Calculated properties

Task: estimate the r²SCAN result for the (114) surface plane of intermetallic TaNi₅Zn₂ (I4/mmm, No. 139) (non-spin-polarized).
Answer: surface energy γ 2.14 J/m^2

Q: What does r²SCAN give for intermetallic TaGa₂ (P6₂22, No. 180)?
A: The average volume per atom is 16.5 Å3/atom.

Task: estimate the r²SCAN result for Na₂ZnO₂ (sodium zinc oxide) (P2₁/c, No. 14).
Answer: E_form -1.56 eV/atom
Measurements on Na2ZnO2 (phase not stated) find a formation enthalpy of -1.63 eV/atom (298 K).

Q: What does RPBE give for the (010) surface plane of intermetallic Mg₂HfIn₃ (Cmmm, No. 65)?
A: The H adsorption energy (RPBE) is 0.08 eV.

Q: What does r²SCAN give for the (100) surface plane of intermetallic La₂RhAu (P2₁/m, No. 11)?
A: The surface energy γ is 0.75 J/m^2.

Task: estimate the band alignment (HSE06, as a correction to r2SCAN) result for the (101̄) surface plane of BaSnO₃ (barium tin oxide) (C2/c, No. 15) (remark: about 0.6 eV more on a face of like energy).
Answer: limiting band-offset barrier for carriers from GaN at the most stable face (HSE06) -0.46 eV

Task: estimate the HSE06 result for B-type Gd₂O₃.
Answer: computed VBM–CBM gap 5.29 eV
Experimentally, Gd2O3 (C2/m) has an optical gap of 5.1 eV (roughly, at an unstated temperature, by electron energy-loss spectroscopy, on a thinned polycrystal).

Task: estimate the r2SCAN+rVV10 result for Nb₅Se₈ (niobium selenide) (C2/m, No. 12).
Answer: average volume per atom 20.8 Å3/atom